* TiO$_2$ in P3$_1$21: rigid-ion Morse (force field) cell volume per atom 19 Å3/atom; vs experiment: TiO2 (P42/mnm): volume = 10.41 Å³/atom (diffraction)
* PbTe in Fm-3m, (110) surface, 18.1 Å film: DFT (PBE) calculated direct gap E$_g$,dir 0.708 eV; vs experiment: bulk PbTe (rocksalt, Fm-3m): smallest direct gap = 0.32 eV (300 K, direct)
* wurtzite GaP(10-10), 13.3 Å thick: revPBE (remark: doubtful: it includes the strain energy of another functional's geometry) surface energy 0.6 J/m2; vs experiment: GaP (F-43m): surface energy = 0.94 J/m² ((110) face, fracture energy, fracture experiments)
* epsilon-FeSi-type NiSi(001), 4.5 Å thick: DFT (r2SCAN) work function φ 4.8 eV; vs experiment: NiSi (Pnma): work function = 4.84 eV (approximate value)